r²SCAN run on KLiSO4 in P63 finished: average volume per atom = 14 Å³/atom [experiment: volume 14.12 Å³/atom (diffraction)]
r2SCAN+rVV10 run on 2H-S2Ta in P63/mmc (remark: the magnetic order is undecided) finished: magnitude of the spin polarization at the Fermi level = 52 %